Simulation summary

With r2SCAN, we obtain for the (010) surface of LaO2 (space group Amm2) (3.7 Å film) an electron affinity of 0.9 eV. Calculations on the (010) surface of BaCaCdAsBi (space group Cmc21) (9.3 Å film) with HSE06 yield an electron affinity of 2.0 eV. With PBEsol, we obtain for the AgInHfS$_{3}$ (010) surface (space group Cmcm) (22.5 Å film) an electron affinity of 4.5 eV. With HISS, we obtain for the Y$_{2}$Cu$_{2}$GeSn (11$\bar{2}$0) surface (space group P3m1) (4.4 Å film) an electron affinity of 3.2 eV. With PBEsol, we obtain for the K$_{2}$BC$_{3}$N$_{3}$ (010) surface (space group Fdd2) (13.3 Å film) an electron affinity of 1.6 eV. With HSEsol, we obtain for the LiCaCoH$_{6}$ (110) surface (space group F$\bar{4}$3m) (7.1 Å film) an electron affinity of 2.4 eV. With HSE06, we obtain for the In$_{2}$Al$_{2}$P$_{3}$As (11$\bar{2}$0) surface (space group P3m1) (4.0 Å film) an electron affinity of 3.4 eV. With LDA, we obtain for a sheet of SnH2F2 (space group P21) (1 layer) an electron affinity of 2.2 eV. With r2SCAN, we obtain for the NaLi$_{2}$LaP$_{2}$ (11$\bar{2}$0) surface (space group P$\bar{3}$m1) (4.3 Å film) an electron affinity of 2.2 eV. Calculations on the La$_{2}$AgP$_{2}$O (110) surface (space group C2/m) (8.0 Å film) with HISS+SOC yield an electron affinity of 2.2 eV. With r2SCAN, we obtain for the Tl$_{2}$ZnSnSe$_{4}$ (100) surface (space group I$\bar{4}$2m) (8.0 Å film) an electron affinity of 4.8 eV. Calculations on the In$_{2}$B$_{2}$PAs$_{3}$ (010) surface (space group Cm) (7.5 Å film) with r2SCAN yield an electron affinity of 4.0 eV. Calculations on the Zr$_{2}$N$_{2}$O (101) surface (space group I4/mmm) (7.5 Å film) with GAM yield an electron affinity of 2.6 eV. Calculations on the (100) surface of MgCd2S2Se (space group Imm2) (6.2 Å film) with PBEsol+D3 yield an electron affinity of 4.0 eV. Calculations on the BiSb$_{3}$Se$_{6}$ (100) surface (space group P2$_{1}$/m) (11.4 Å film) with HSE06 yield an electron affinity of 4.3 eV. Calculations on a 2D slab of α-tin selenide (space group Pnma) (2 layers) with HSE06 yield an electron affinity of 3.3 eV. As measured, SnSe (orthorhombic (GeS-type, Pnma)) has an electron affinity of 4.03 eV ((100) face, photoemission plus optical absorption).